DFT results

At the MACE-MPA-0 (machine-learned potential) level, CaZrMoO6 (P312) shows a bulk elastic modulus of 86 GPa.
At the DFT-PBEsol level, PbSiGe2 (P-4m2) (on the lattice of SnSiGe2) shows a bulk elastic modulus of 70 GPa.
At the DFT-PBEsol level, wurtzite SiGe (P63mc) shows a bulk elastic modulus of 82 GPa.
At the PET-OMAD-S+D3(BJ) (machine-learned potential) level, Sb4S3Se3 (P2/m) shows a bulk elastic modulus of 45 GPa.
At the SevenNet-l3i5 (machine-learned potential) level, HfZr2MoN4 (Pmm2) shows a bulk elastic modulus of 266 GPa.
At the MACE-MPA-0 (machine-learned potential) level, MgCdZnO3 (P3m1) shows a bulk elastic modulus of 104 GPa.
According to DFT-PBEsol, LaPdSn (F-43m) has a bulk elastic modulus of 79 GPa.
At the PET-OMat-S (machine-learned potential) level, Ba2HgCoO4 (P4/mmm) shows a bulk elastic modulus of 56 GPa.
According to MACE-MPA-0 (machine-learned potential), ZnIn2SiO6 (P-6m2) has a bulk elastic modulus of 85 GPa.
At the MACE-MPA-0 (machine-learned potential) level, BeZnS2 (P3m1) shows a bulk elastic modulus of 79 GPa.
According to MACE-MPA-0 (machine-learned potential), CoPt2NiSi4 (Pm) has a bulk elastic modulus of 184 GPa.
According to r2SCAN+D3(BJ), ZrGeO4 (Cmmm) has a bulk elastic modulus of 234 GPa. Experiment gives ZrGeO4 (I41/a) a bulk modulus of 238 GPa (high-pressure angle-dispersive powder X-ray diffraction).
At the MACE-MPA-0+D3(BJ) (machine-learned potential) level, CaZnO2 (R3m) shows a bulk elastic modulus of 97 GPa.
At the SevenNet-0 (machine-learned potential) level, AlZrTaC3 (C2/m) shows a bulk elastic modulus of 235 GPa.
According to PET-MAD-S 1.6 (machine-learned potential), Li3Ge (Fm-3m) (fixed Li3Pb cell) has a bulk elastic modulus of 14 GPa.
According to PET-OMat-S (machine-learned potential), TaW2Mo (C2/c) has a bulk elastic modulus of 259 GPa.
According to rigid-ion Morse (force field), ZnSiO3 (R32) has a bulk elastic modulus of 219 GPa. As measured, ZnSiO3 (ilmenite) has a bulk modulus of 216 GPa (K' assumed 4, static compression XRD).
According to DFT-PBE, β-Co has a bulk elastic modulus of 211 GPa. When it is measured, the bulk modulus is 187 GPa (fcc).
At the DFT-PBE level, CoNi2Sn6 (I4/mmm) shows a bulk elastic modulus of 79 GPa.
At the PBE+D3 level, Sn3C2Ge (Imm2) shows a bulk elastic modulus of 82 GPa.
According to SevenNet-l3i5 (machine-learned potential), Ag2YInS4 (I-4) has a bulk elastic modulus of 48 GPa.
At the DFT (LDA) level, CdGaAlSe4 (I-4) shows a bulk elastic modulus of 41 GPa.
At the PET-OMat-S (machine-learned potential) level, LiScTa (P6_3/mmc) shows a bulk elastic modulus of 68 GPa.
According to MACE-MPA-0 (machine-learned potential), Zr2V3Ni (R-3m) has a bulk elastic modulus of 125 GPa.